r2SCAN gives GaAlSb₂(112̄0) surface (P3m1, trigonal) (film thickness 8.7 Å) (remark: doubtful: it includes the strain energy of another functional's geometry) a surface energy of 0.54 J/m².
PBEsol gives γ-TaNO(001) surface (film thickness 19.2 Å) a surface energy of 1.26 J/m².
revPBE predicts that TaMoS₄ (Cm, monoclinic) (remark: doubtful: it includes the strain energy of another functional's geometry) has a formation energy of -0.84 eV per atom.
When FePt (P4/mmm) is measured, the volume is 13.80 Å³/atom (diffraction). MEAM (force field) gives fct iron platinum a volume of 13.3 Å³ per atom.
PBE predicts that Nb₃MoCo₂ (Fmm2, orthorhombic) has a density of states within about 0.2 eV of the Fermi level of 0.939 states/eV per atom.
SevenNet-0 (machine-learned potential) predicts that MnCo(112̄0) surface (P6̄m2, hexagonal) (film thickness 6.1 Å) has a surface energy of 2.20 J/m².
PBEsol gives HfZrC2 (P4/nmm) a density of states within about 0.2 eV of the Fermi level of 0.144 states/eV per atom.
r2SCAN gives Fe₄SbAs₃S₄ (P1, triclinic) (remark: doubtful: it includes the strain energy of another functional's geometry) an energy of mixing from FeSbS and FeAsS in the P21/c structure of 20.77 meV/atom.
PBE+D3(BJ) gives Al₄SbAs₃ (P4̄3m, cubic) (remark: doubtful: it includes the strain energy of another functional's geometry) an energy of mixing from AlSb and AlAs in the F-43m structure of 27.60 meV/atom.
PBE gives a 2D sheet of VOCl (vanadium oxymonochloride) a net magnetic moment of 0.67 μB per atom.
PBEsol+U predicts that WTiO₄(100) surface (I4̄m2, tetragonal) (film thickness 7.9 Å) (remark: doubtful) has a density of states within about 0.2 eV of the Fermi level of 0.142 states/eV per atom.
PBEsol gives In₂GaAlAs₄(010) surface (Cm, monoclinic) (film thickness 8.3 Å) a mean distance to the nearest neighbour of 2.488 Å, a distance between the film's outermost nuclei of 6.899 Å and a shortest distance between two atoms of 2.426 Å.